DFT results

compound & symmetry & system & functional & remark & highest-frequency Γ mode without LO–TO splitting [cm^-1] & experiment \\
\hline
ordered Si$_{0.5}$Ge$_{0.5}$C & P-6m2 & - & vdW-DF-C09 & without LO-TO splitting & 928 & - \\
Sn2GeSi & Pmm2 & +1% biaxial strain in the (001) plane & DFT (LDA) & without LO-TO splitting & 338 & - \\
Ruddlesden-Popper Ba$_2$SnO$_4$ & - & - & DFT (PBEsol) & without LO-TO splitting & 595 & - \\
spinel Na$_2$MoO$_4$ & - & +2% biaxial (001) strain at constant perpendicular cell length & DFT (PBEsol) & without LO-TO splitting & 885 & unstrained Na2MoO4 (cubic spinel, Fd-3m): highest zone-centre phonon = 888 cm⁻¹ (powder, 300 K, Raman spectroscopy) \\
NaBiO$_2$ & C2/m & - & MACE-MPA-0 (machine-learned potential) & without LO-TO splitting & 497 & - \\
CrTaO4 & Cmmm & -1% biaxial strain in the (001) plane & DFT (PBE) & without LO-TO splitting & 784 & - \\
Hf$_3$S$_5$Se & - & ultrathin sheet & DFT (r2SCAN) & without LO-TO splitting & 324 & - \\
Mg$_2$H$_2$O$_3$ & - & ultrathin sheet & DFT (PBEsol) & without LO-TO splitting & 3842 & - \\